Crystal & Space group & System & Theory & Remark & Result & experimental value \\
\hline
CsCl-type MgAg & - & - & PET-OMAD-S (machine-learned potential) & - & longitudinal acoustic velocity (polycrystalline average) 4.074 km/s; v$_t$ (polycrystal) 2.089 km/s; θ$_D$ from the mean sound velocity 267.6 K & - \\
wurtzite MgSe & P63mc & - & revTPSS & - & ΔE relative to the B1 phase 47.20 meV/atom & - \\
tetragonal Ga$_3$NP$_2$ & I$\bar{4}$m2, tetragonal & +1.5% biaxial strain in the (001) plane & PET-OMat-S (machine-learned potential) & - & volume per atom 17.8 Å^3/atom & - \\
CuAu-ordered Ga$_2$AsP & - & - & PBE0@PBE & - & calculated E$_g$ 2.48 eV & Ga2AsP (alloy, F-43m): band gap = 2.0 eV (300 K) \\
hexagonal TiTaAg₂ & P6̄m2, No. 187 & constrained to the TiTaCu₂ lattice & DFT (r2SCAN) & - & D(E) averaged from about 0.2 eV below to about 0.2 eV above E$_F$ 0.906 states/eV per atom; direction-averaged Drude plasma frequency 4.630 eV; ħω_p,ab 4.798 eV; Drude plasma energy ħω_p along the c axis 4.273 eV; orientation-averaged ρλ product 10.43 10⁻¹⁶ Ω m²; basal-plane ρλ 9.936 10⁻¹⁶ Ω m² & - \\
ZnTe & F-43m & +3% uniaxial strain along [111], other dimensions held & PET-OMAD-S+D3(BJ) (machine-learned potential) & - & strain energy E$_s$ 7.160 meV/atom; uniaxial stress (tension positive) 2.774 GPa & - \\
D022 VAl3 & I4/mmm & at 6 GPa & DFT (LDA) & doubtful & D(E) averaged from about 0.2 eV below to about 0.2 eV above E$_F$ 0.188 states/eV per atom & - \\
Ni3Si & Pm-3m & - & DFT-PBEsol & doubtful & D(E) averaged from about 0.2 eV below to about 0.2 eV above E$_F$ 0.453 states/eV per atom & - \\
rock salt niobium carbide & Fm$\bar{3}$m, cubic & - & DFT (r2SCAN) & - & volume per atom 11.3 Å^3/atom & volume = 11.16 Å³/atom (diffraction) \\
hexagonal Ru$_2$PtNi & P$\bar{6}$m2, hexagonal & - & SCAN & - & average band velocity magnitude at E$_F$ 3.388 10⁵ m/s & - \\
tetragonal BAl$_2$AsSb$_2$ & I$\bar{4}$m2, tetragonal & - & TPSS & doubtful: it includes the strain energy of another functional's geometry & enthalpy of formation 0.05 eV/atom & - \\
trigonal HfAlCN & P3m1, trigonal & - & DFT-PBEsol & doubtful: the cell is unstable against strain in DFT & c$_{11}$ 434.9 GPa; c$_{12}$ 117.1 GPa; c$_{13}$ 11.05 GPa; c$_{33}$ 592.8 GPa; c$_{44}$ -89.12 GPa & - \\
trigonal ZrSiC$_2$ & P3m1, trigonal & - & PET-OMat-S (machine-learned potential) & - & bulk modulus B$_0$ 161 GPa & - \\
half-Heusler TiNiSi & - & - & DFT-PBE & - & bulk modulus B$_0$ 157 GPa & - \\
ScPd3 & Pm-3m & on the lattice of TiPd3 & DFT-PBEsol & - & mean nearest-neighbour distance 2.734 Å; average nearest-neighbor distance at the 12-coordinate Sc site 2.734 Å & - \\
rhombohedral InAlO$_3$ & R3m, rhombohedral & -1% biaxial strain in the (0001) plane & rev-vdW-DF2 & - & strain energy E$_s$ 2.718 meV/atom; average in-plane stress (tensile positive) -3.613 GPa & - \\